Simulation summary

DFT-r2SCAN gives orthorhombic MoTa2AsP2 in Amm2 a N(E) within ~0.2 eV of EF of 0.447 states/eV per atom, a free-carrier plasma energy averaged over all directions of 3.648 eV and a direction-averaged ρλ of 15.84 10⁻¹⁶ Ω m².

DFT-HSE06 predicts that tetragonal Bi2O2Te (bismuth oxytelluride) in I4/mmm (+1.6% biaxial strain in the (110) plane, other dimensions held) has a calculated direct band gap of 1.508 eV, an energy difference ΔE with respect to the unstrained lattice of 5.786 meV atom⁻¹ and an average in-plane stress (tensile positive) of 2.758 GPa.

DFT (LDA) predicts that alpha-elemental nitrogen in Pa-3 (at 1 GPa) has a cell volume per atom of 15.5 Å³ per atom.

PBEsol+SOC predicts that tetragonal GaInMgTe4 in I-4 has a calculated direct band gap of 0.921 eV.

MACE-MPA-0 (machine-learned potential) predicts that IrGa2 in Immm has a cell volume per atom of 17.4 Å³ per atom. In experiments on IrGa2 (Cmcm), the volume is 15.32 Å³/atom (diffraction).

DFT-PBEsol gives tetragonal AgAlTi2 in P4/mmm (remark: without LO-TO splitting) a highest phonon wavenumber at q = 0 (without LO–TO splitting) of 319 cm^-1.

DFT-PBEsol predicts that InSc3O6 in R-3 has a bulk modulus of 146 GPa.

optB86b-vdW+U gives GdSnC in P4/nmm a net spin moment of 2.32 μB/atom.

MGGAC predicts that orthorhombic FeMn2B2 in Cmmm has a net spin moment of 1.44 μB/atom.

DFT-HSE06 gives BaRuRhP2 in I-4m2 a cell volume per atom of 19.6 Å³ per atom.

rVV10 predicts that 1T-platinum(IV) selenide (+0.5% uniaxial strain along [11-20]) has a wavenumber of the lowest-lying optical phonon at the Brillouin zone centre (negative if imaginary) of 149.7 cm^-1.

PBEsol+D3(BJ) gives rhombohedral SrNa4As2 in R-3m (remark: doubtful: it includes the strain energy of another functional's geometry) a formation energy of -0.60 eV atom⁻¹.

PET-OMat-S+D3(BJ) (machine-learned potential) predicts that tetragonal InSc2N3 in I4/mmm has a cell volume per atom of 11.7 Å³ per atom.

evGW0@r2SCAN predicts that orthorhombic RbK3Cl4 in Cmmm has a calculated direct band gap of 8.436 eV.

DFT-PBEsol predicts that rhombohedral AlScN2 in R3m (at 12 GPa) has a calculated direct band gap of 3.164 eV.

r2SCAN+rVV10 gives La2Ni2O3N in Fmmm a cell volume per atom of 13.0 Å³ per atom.